First-principles data

At the r2SCAN meta-GGA level, PtZr32Te31 (Cm) (no spin) shows a volume of 24.6 Å³ per atom.
According to HSE06 hybrid DFT, orthorhombic Ba2MgTe3 (Pnma) has a computed band gap of 2.24 eV.
At the the study of a defect (r²SCAN+rVV10, against HSE06's band edges) level, silver-site palladium in cubic Ag3Sn2Ge3P6 (I-43m) shows an E_form (mid-gap Fermi level, growth conditions favoring the defect) of 0.25 eV.
At the r2SCAN meta-GGA level, orthorhombic Zr3AlN (Cmcm) shows a net magnetization of 0.00 μ_B/atom.
At the derived from HSE06, and from the study of self-trapping (r²SCAN, with the carrier's self-interaction removed), with any spin-orbit correction level, rhombohedral Ba2CuO2Br (R-3m) shows a computed energy gap, corrected for any spin-orbit coupling, minus the depth of the self-trapped hole (STH) state measured from the VBM of 2.75 eV.
According to r²SCAN+rVV10, MgMnF5 (C2/c) has an E_form of -3.19 eV per atom.
According to r2SCAN meta-GGA, rhombohedral GaSiSe (R-3m) has a volume of 23.9 Å³ per atom.
According to r2SCAN meta-GGA, tetragonal KGaTe2 (I-42d) has a net magnetization of 0.00 μ_B/atom.
At the HSE06 hybrid DFT level, monoclinic Tl4SiS4 (Cc) shows a computed band gap of 2.44 eV. Measurements on Tl4SiS4 (phase not stated) find a band gap of 2.2 eV.
According to r2SCAN meta-GGA, orthorhombic Be36(CAsN)(CN2)35 (Fmm2) has a net magnetization of 0.00 μ_B/atom.
According to rev-vdW-DF2, 1T-NiTe2 (P-3m1) has a volume of 22.7 Å³ per atom. In experiments on it, the volume is 22.94 Å³/atom (diffraction).
According to r2SCAN meta-GGA, the (001) surface plane of tetragonal Y4UPd15 (P4/mmm) has a surface energy γ of 1.53 J/m^2.
At the r²SCAN+rVV10 level, the (010) surface plane of orthorhombic lanthanum iodide (LaI3) (Cmcm) shows an ionization energy of 6.24 eV.
At the r2SCAN meta-GGA level, Sc31IrAg32 (Im-3m) shows a net magnetization of 0.00 μ_B/atom.
According to r²SCAN+rVV10, trigonal Sn2As2Te5 (P-3m1) has an elongation of the Wulff shape of 1, a flatness of the Wulff construction of 1.95, a percentage area of the main crystallographic form in the equilibrium habit of 47 %, a weighted surface energy γ̄ (Wulff shape) of 0.268 J/m^2, a formation energy at a particle size of 5 nm of -0.032 eV per atom and an equilibrium crystal shape (ECS) sphericity Ψ of 0.84.
At the r2SCAN meta-GGA level, the (111) surface plane of orthorhombic Ti3WMo2B4 (Amm2) shows a surface energy γ of 3.37 J/m^2.